rhombohedral La<sub>4</sub>Ir<sub>2</sub>Se (space group R-3m) | optB86b-vdW | magnetic moment 0.00 μ_B/atom
orthorhombic BaIn<sub>2</sub>Se<sub>4</sub> (space group Pnma) | the study of doping limits (r2SCAN+rVV10, against HSE06's band edges) | p-type doping limit relative to the valence band maximum 0.29 eV | n-type doping limit (E<sub>CBM</sub> − E<sub>F</sub>) -0.43 eV
KSc9Zr4O2 (space group P-6m2) | r2SCAN meta-GGA | mean atomic volume 21.7 Å^3/atom
monoclinic Mg<sub>8</sub>Mo<sub>16</sub>O<sub>31</sub>N (space group Cm) | r2SCAN+U | density 5.51 g/cc | decomposition energy (negative if stable) 23 meV/atom
monoclinic CaGa<sub>2</sub>O<sub>4</sub> | r2SCAN meta-GGA | ΔE<sub>f</sub> -2.44 eV per atom
hexagonal IrB (space group P6<sub>3</sub>/mmc) | r2SCAN meta-GGA | electronic density of states at the Fermi level N(E<sub>F</sub>) 0.143 per eV per atom
orthorhombic Y<sub>2</sub>Cu<sub>2</sub>O<sub>5</sub> (space group Pnma) | r2SCAN+U | elastic shear modulus 53 GPa | Young's modulus (Y) 137 GPa
LiBa2ScSi2 (space group P-4m2) | r2SCAN meta-GGA | mean atomic volume 28.2 Å^3/atom
hexagonal Nb<sub>3</sub>P<sub>2</sub>N<sub>2</sub> (space group P-6m2) | r2SCAN meta-GGA | magnetic moment 0.00 μ_B/atom
tetragonal Li<sub>6</sub>Cu<sub>4</sub>MgZn<sub>4</sub>Si<sub>5</sub>S<sub>20</sub> (space group I-4) | r2SCAN meta-GGA | elastic shear modulus 28 GPa | Young's modulus (Y) 74 GPa
hexagonal NaLiTlMgSbSe<sub>4</sub> (space group P6<sub>3</sub>mc) | r2SCAN+rVV10 | ionisation energy of a hydrogen-like donor 0.8 meV | donor Bohr radius 120.1 Å | effective static dielectric constant seen by a point charge 79.9
orthorhombic Al<sub>3</sub>AsS<sub>3</sub> (space group C222<sub>1</sub>), substitutional Ge on the As site | the study of a defect in DD-RSH-CAM (with r2SCAN+rVV10's lattice and size correction) | DD-RSH-CAM donor transition level below the conduction band minimum 2.09 eV | E<sub>A</sub> − E<sub>VBM</sub> of the defect (DD-RSH-CAM) 1.38 eV | deepest defect level from the nearest band edge (DD-RSH-CAM) 1.38 eV
monoclinic Ti<sub>29</sub>S<sub>30</sub> (space group Cm) | DFT (PBEsol) | density 4.58 g/cc | decomposition energy (negative if stable) 15 meV/atom | electronic density of states at the Fermi level N(E<sub>F</sub>) 0.17 per eV per atom
tetragonal Mn<sub>2</sub>Ga<sub>5</sub> (space group P4/mbm) | r2SCAN meta-GGA (remark: the magnetic order is undecided) | magnetic moment 0.73 μ_B/atom; vs lab value: saturation moment per atom 0.3871 μB (magnetisation measurement)
orthorhombic NaBi<sub>2</sub> (space group Immm) | DFT (PBEsol) | mean atomic volume 30.2 Å^3/atom
rhombohedral Sc<sub>3</sub>Bi<sub>2</sub>I<sub>2</sub> (space group R-3m) | r2SCAN+D4 | ΔE<sub>f</sub> -1.07 eV per atom
tetragonal Sr<sub>23</sub>Si<sub>8</sub>XeO<sub>40</sub> (space group P4) | r2SCAN meta-GGA | ΔE<sub>f</sub> -3.10 eV per atom
trigonal CsAlTaSi<sub>2</sub>N<sub>5</sub> (space group P3m1) | r2SCAN+rVV10 | B<sub>0</sub> 38 GPa
orthorhombic CoSbS (001) (space group Pbca), without spin polarization | r2SCAN meta-GGA | ionisation energy 5.29 eV
Ca5Tc6O24 (space group C2) | r2SCAN meta-GGA | density 4.13 g/cc | decomposition energy (negative if stable) 17 meV/atom | E<sub>coh</sub> per atom 5.46 eV per atom | electronic density of states at the Fermi level N(E<sub>F</sub>) 0.22 per eV per atom
orthorhombic CaYO(BO<sub>3</sub>) (space group Pnma) | HSE06 hybrid DFT | computed energy gap 6.06 eV
tetragonal La<sub>6</sub>Pd<sub>7</sub>Se<sub>3</sub> (space group P4/mmm) | r2SCAN meta-GGA | B<sub>0</sub> 83 GPa
monoclinic CsLiB<sub>2</sub>C<sub>14</sub> (space group P2/m) | r2SCAN meta-GGA | mean atomic volume 12.1 Å^3/atom
Li3BiNi2O6 (space group Fddd) | r2SCAN+U | ΔE<sub>f</sub> -1.60 eV per atom
spinel Y<sub>2</sub>ZnSe<sub>4</sub> (111) | r2SCAN+rVV10 | surface energy per unit area 0.73 J/m²
trigonal CaAgZnAs<sub>2</sub> (space group P3m1) | r2SCAN meta-GGA | ΔE<sub>f</sub> -0.57 eV per atom
Cd3I5 (space group P-3m1) | r2SCAN+rVV10 | B<sub>0</sub> 18 GPa
geikielite (MgTiO<sub>3</sub>) (space group R-3) | r2SCAN meta-GGA | ΔE<sub>f</sub> -3.24 eV per atom; vs lab value: formation enthalpy -1573.6 kJ/mol
monoclinic VTcSi<sub>4</sub> (space group P2<sub>1</sub>/m) | r2SCAN meta-GGA | elastic shear modulus 149 GPa | Young's modulus (Y) 357 GPa
FeCo8 (space group P-31m), (0001) surface, slab: large | r2SCAN meta-GGA | r²SCAN ΔE<sub>ads</sub>(O) -0.39 eV
orthorhombic Cu<sub>3</sub>PSeS<sub>3</sub> (space group Pmn2<sub>1</sub>) | DD-r2SCANH with spin-orbit coupling | excess of the smallest direct bandgap over the fundamental bandgap at the DD-r2SCANH level 0.08 eV
rock salt CoO (space group Fm-3m) | HSE06 hybrid DFT | magnetic moment 0.00 μ_B/atom